DFT results

- CdZn3S2Te2 [P3m1]: HSE06 average volume per atom 26 Å³/atom
- MoW2Ni3P3 [Amm2]: MACE-MPA-0 (machine-learned potential) average volume per atom 12 Å³/atom
- lithium gallium oxide [R3m]: r2SCAN average volume per atom 11 Å³/atom [observed: LiGaO2 (Pna21): volume 10.75 Å³/atom (diffraction)]
- Al-Pt compound Al3Pt2 [P-3m1]: MACE-MPA-0 (machine-learned potential) average volume per atom 16 Å³/atom